NiSnBr6 (space group R3)
functional: rev-vdW-DF2
remark: doubtful
hole effective mass (harmonic mean over directions): 2.764 mₑ

Ag3Bi2SbS6 (space group P-3m1)
functional: PBE
lowest Γ-point phonon frequency excluding acoustic modes (imaginary reported as negative): -75.07 cm-1

GaAlN2 (space group Pmn21)
functional: PBE
lattice parameter a: 3.172 Å
lattice constant b: 5.495 Å
cell length c: 5.136 Å
calculated density: 4.627 g/cm^3
average nearest-neighbor distance: 1.915 Å
smallest first-neighbour distance of aluminum: 1.895 Å

WTi2VO8 (space group Cmm2)
functional: r²SCAN
average volume per atom: 11 A^3/atom

GeHfO3 (space group Pm-3m), on the lattice of GeTiO3
functional: PBEsol
average nearest-neighbor distance: 2.079 Å
average of the 6 shortest interatomic distances from the Hf site: 1.920 Å

ordered Hf0.5Zr0.5H2 (space group Imma)
functional: r²SCAN
remark: doubtful: the cells may differ in a second way, such as a distortion that only some of them made, so their differences needn't come from the stated change
heat of formation: -0.6 eV atom⁻¹

ordered W0.75Mo0.25SeTe (space group Cm), +1.6% biaxial strain in the (100) plane
functional: HSE06@PBE
calculated minimum direct band gap: 1.253 eV

Re2Si (space group P63/mmc), on the lattice of Fe2Si
functional: r²SCAN
average DOS within approximately ±0.2 eV of the Fermi level: 0.799 states/eV per atom

Cu6Ir3Pt (space group P-6m2), +1.2% biaxial strain in the (0001) plane
functional: PET-OMAD-S (machine-learned potential)
ΔE vs. the undeformed cell: 5.114 meV/atom
average in-plane stress (σxx + σyy)/2 (tensile > 0): 5.126 GPa

Pb2ZrGeO6 (space group Amm2), Amm2 order with 50% unlike pairs
functional: SevenNet-0+D3(BJ) (machine-learned potential)
heat of formation: -2.0 eV atom⁻¹

hexagonal Rb3Bi (space group P63/mmc)
functional: revTPSS
remark: doubtful: it includes the strain energy of another functional's geometry
heat of formation: -0.3 eV atom⁻¹

cubic strontium titanate (space group Pm-3m)
functional: GW (G0W0 from LDA)
calculated minimum direct band gap: 3.673 eV
observed: smallest direct gap 3.75 eV (cubic perovskite)

SnPbS4 (space group I-4)
functional: PBEsol
conduction-band effective mass: 0.21 mₑ

Fe2PtNi9 (space group P4/mmm)
functional: RPBE
average DOS within approximately ±0.4 eV of the Fermi level: 1.011 states/eV per atom
spin polarization around the Fermi energy: -55.17 %
maximum local spin moment: 2.853 μ_B

Ag2CuIn (space group P3m1), at 2.5 GPa
functional: r²SCAN
lattice parameter a: 2.951 Å
cell length c: 8.995 Å
calculated density: 9.645 g/cm^3
average nearest-neighbor distance: 2.746 Å
average of the 12 shortest interatomic distances from the In site: 2.908 Å

Ba3ZrHf2O9 (space group P4/mmm), -0.5% biaxial strain in the (001) plane
functional: PBEsol
total (electronic + ionic) dielectric constant: 48

ordered ZnS0.625Se0.375 (space group P3m1)
functional: PBEsol
average volume per atom: 20 A^3/atom

HfTaNb2N4 (space group P3m1)
functional: PBEsol
heat of formation: -1.4 eV atom⁻¹

GeSiO4 (space group Cmmm), +2.25% shear strain between [001] and [100]
functional: PBE
lowest Γ-point phonon frequency excluding acoustic modes (imaginary reported as negative): 178.4 cm-1

YTlNi6O8 (space group Pm-3)
functional: r²SCAN
maximum local spin moment: 1.070 μ_B

TaMoSe4 (space group Cm)
functional: optB88-vdW
average DOS within approximately ±0.2 eV of the Fermi level: 0.537 states/eV per atom

tetragonal cesium superoxide, -2.4% biaxial strain in the (001) plane
functional: PBEsol
remark: without LO-TO splitting
highest-frequency Γ mode without LO–TO splitting: 1188 cm-1
observed: unstrained CsO2 (I4/mmm): highest zone-centre phonon 1134 cm⁻¹ (powder, 295 K, Raman)

TaMo2ReS8 (space group Pmm2), -1% biaxial strain in the (010) plane
functional: PBE+D3(BJ)
hole effective mass (harmonic mean over directions): 0.769 mₑ
ΔE vs. the undeformed cell: 3.360 meV/atom
average in-plane stress (σxx + σyy)/2 (tensile > 0): -2.932 GPa

zinc metasilicate (space group Cm)
functional: PBEsol
average volume per atom: 10 A^3/atom
observed: ZnSiO3 (C2/c): volume 11.05 Å³/atom (diffraction)

SbSBr (space group Pnma)
functional: PBE+D3(BJ)
average volume per atom: 26 A^3/atom
observed: volume 26.18 Å³/atom (diffraction)

2H-silicon carbide
functional: GW (G0W0 from PBE)
calculated minimum direct band gap: 4.994 eV
observed: SiC (3C, F-43m): smallest direct gap 5.8 eV (X5v-X1c critical point transition, assigned with band calculation, reflectivity)

MnCoPdFe (space group P4mm)
functional: LDA
net magnetization: 2.0 μB/atom

HfSi4C5 (space group I-4)
functional: r²SCAN
remark: without LO-TO splitting
highest-frequency Γ mode without LO–TO splitting: 814 cm-1

antifluorite potassium hexabromorhenate (space group Fm-3m), -1.2% biaxial strain in the (001) plane
functional: CHGNet 0.3.0 (machine-learned potential)
remark: not the ground state
ΔE vs. the undeformed cell: 0.233 meV/atom
average in-plane stress (σxx + σyy)/2 (tensile > 0): -0.091 GPa

ZrSi3O8 (space group P-4m2), +3% biaxial strain in the (001) plane
functional: PBEsol
conduction-band effective mass: 0.68 mₑ

In3AlGa2P6 (space group P31m)
functional: GFN1-xTB (tight binding)
C44: 25.11 GPa
Poisson's ratio νH in the Hill approximation: 0.305
Vickers hardness HV from an empirical formula: 4.779 GPa
longitudinal sound speed in the polycrystalline material: 5.295 km/s
S-wave velocity of the polycrystalline material: 2.804 km/s
θD^el: 323.7 K

BaPbZr2O6 (space group P4/mmm), -1.5% uniaxial strain along [110]
functional: LDA
remark: doubtful
hole effective mass (harmonic mean over directions): 1.473 mₑ